DFT results

| Compound | Space group | System | Functional | Remark | Result | observed |
|---|---|---|---|---|---|---|
| TiNbO4 | I-4m2 | - | r²SCAN | - | atomic volume 12 Å³ per atom | - |
| tetragonal Ta-Pd compound Ta2Pd | I4/mmm, #139 | - | PBEsol | - | atomic volume 16 Å³ per atom | - |
| Cs2BaCl2Br2 | I4/mmm | - | r²SCAN | - | calculated density 3.239 g/cm3; avg. NN distance rNN 3.183 Å; lattice parameter a 5.928 Å; c 18.50 Å; average of the 6 shortest interatomic distances from the Ba site 3.032 Å | - |
| monoclinic yttrium aluminum chloride (YAlCl6) | C2, #5 | - | r²SCAN+D3(BJ)-ATM+SOC | - | conduction-band effective mass 1.30 m₀ | - |
| orthorhombic Ta-W-Rh compound TaW3Rh2 | Cmmm, #65 | - | LDA | doubtful: it includes the strain energy of another functional's geometry | E_f -0.1 eV per atom | - |
| orthorhombic MgSiN2 | Pna2_1, #33 | +1.5% equibiaxial strain in (100) | PBEsol | - | static dielectric constant 9 | unstrained MgSiN2 (Pna21): static permittivity 10 (powder) |
| Mg5CdS2Se2Te2 | P1 | - | r²SCANh | - | theoretical energy band gap 2.8 eV | - |
| monoclinic magnesium niobium selenide (Mg2Nb2Se7) | C2/m, #12 | - | PBEsol | - | E_f -0.7 eV per atom | - |
| trigonal lithium ruthenium fluoride (LiRuF6) | P312, #149 | -1.2% equibiaxial strain in (0001) | HSE06 | - | lattice parameter a 4.894 Å; c 4.680 Å; calculated density 3.798 g/cm3; avg. NN distance rNN 1.883 Å; minimum first-shell distance around Ru 1.854 Å; maximum distance from Ru to its first-shell neighbors 1.854 Å | - |
| HfMo2Se5Te | Cm | - | r²SCAN+rVV10 | - | lowest optical-branch frequency at the BZ center (negative for an imaginary mode) 55.24 cm⁻¹ | - |
| tetragonal magnesium lead selenide (Mg2PbSe4) | I-42m, #121 | - | HSE06 | - | theoretical direct band gap 1.802 eV; harmonic average of the effective mass of holes over crystal directions 0.513 m₀; Voigt–Reuss–Hill shear modulus 11.79 GPa; polycrystalline Young's modulus (Hill) 30.22 GPa; elastic modulus C11 30.24 GPa; elastic modulus C12 14.98 GPa | - |
| In5P2As3 | Cm | at 3 GPa | HSE06 | without LO-TO splitting | highest phonon wavenumber at q = 0 (without LO–TO splitting) 342 cm⁻¹ | - |
| monoclinic Sc4AsSb2Bi | P2/m, #10 | -1.2% equibiaxial strain in (001) | r²SCAN+rVV10+SOC | - | density of states within about 0.2 eV of the Fermi energy 0.161 states/eV per atom | - |
| orthorhombic titanium oxide (TiO2) | Pna2_1, #33 | +2% strain applied along the [010] axis | GFN1-xTB (tight binding) | - | theoretical direct band gap 3.150 eV | unstrained TiO2 (anatase, I41/amd): smallest direct gap 3.5 eV |
| tetragonal Li2CaOS | P4/mmm, #123 | - | r²SCAN | - | atomic volume 15 Å³ per atom | - |
| monoclinic Zr2TaCN | C2, #5 | - | LDA | - | theoretical energy band gap 0.0 eV | - |
| AlC2 | P6/mmm | on the lattice of AlB2 | PBEsol | - | lowest optical-branch frequency at the BZ center (negative for an imaginary mode) -1066 cm⁻¹ | - |
| triclinic yttrium aluminum indium fluoride (YAlIn2F8) | P-1, #2 | - | r²SCAN+rVV10 | - | atomic volume 15 Å³ per atom | - |
| Pt2AuCu3 | P4/mmm | - | optPBE-vdW | - | E_f -0.1 eV per atom | - |
| cubic Sc-Co-Pd-In compound ScCoPdIn | F-43m, #216 | - | r²SCAN+rVV10 | - | density of states within about 0.2 eV of the Fermi energy 0.335 states/eV per atom; average band velocity magnitude at EF 5.801 10⁵ m/s; spin polarization ratio near the Fermi energy 31.99 %; largest atomic spin magnetic moment 1.546 μB | - |
| Ta2GaGe | R3m | - | r²SCAN | without LO-TO splitting | highest phonon wavenumber at q = 0 (without LO–TO splitting) 243 cm⁻¹ | - |
| monoclinic Rh-Cu-In-Sn compound Rh3Cu6InSn2 | C2/m, #12 | - | PET-OMat-S (machine-learned potential) | without LO-TO splitting | highest phonon wavenumber at q = 0 (without LO–TO splitting) 231 cm⁻¹ | - |
| CaFe2I6 | C2/m | on the lattice of PbFe2I6 | r²SCAN+rVV10 | - | avg. NN distance rNN 2.865 Å; average of the 6 shortest interatomic distances from the Ca site 3.110 Å | - |
| tetragonal B2AsN | P-4m2, #115 | external pressure of 4 GPa | LDA | - | lowest optical-branch frequency at the BZ center (negative for an imaginary mode) 310.5 cm⁻¹ | - |